Calculated properties

Calculations on Ag2In2Se3Te (C2) with HISS yield a theoretical E_g^dir of 1.271 eV.
With HSE, we obtain for RbAuC2 (P4/mmm) a theoretical E_g^dir of 3.225 eV.
With GW (G₀W₀@r2SCAN), we obtain for AlB4N5 (I-4m2) (+2% uniaxial strain along [110]) a theoretical E_g^dir of 5.225 eV.
With PBEsol+U, we obtain for Hf2ZrTiO8 (Cmm2) a theoretical E_g^dir of 2.837 eV.
With HSE, we obtain for KLi2F3 (Immm) (-1.6% biaxial strain in the (010) plane) a theoretical E_g^dir of 9.489 eV, a strain energy E_s of 1.552 meV per atom and a mean biaxial stress (tension positive) of -1.384 GPa.
Calculations on Ga6PAs5 (P-4m2) with r²SCAN yield a theoretical E_g^dir of 1.160 eV.
With HSE, we obtain for MoN2 (P-6m2) (+1.5% biaxial strain in the (0001) plane) a theoretical E_g^dir of 1.602 eV.
As measured, FeSi (P213) has a smallest direct gap of 0.07 eV (cubic FeSi (B20), single crystal, 7 K, spectroscopic ellipsometry). Calculations on epsilon-iron monosilicide (P2_13) with DFT-LDA (remark: doubtful: the gap is so narrow that the bands may be crossed or inverted) yield a theoretical E_g^dir of 0.151 eV.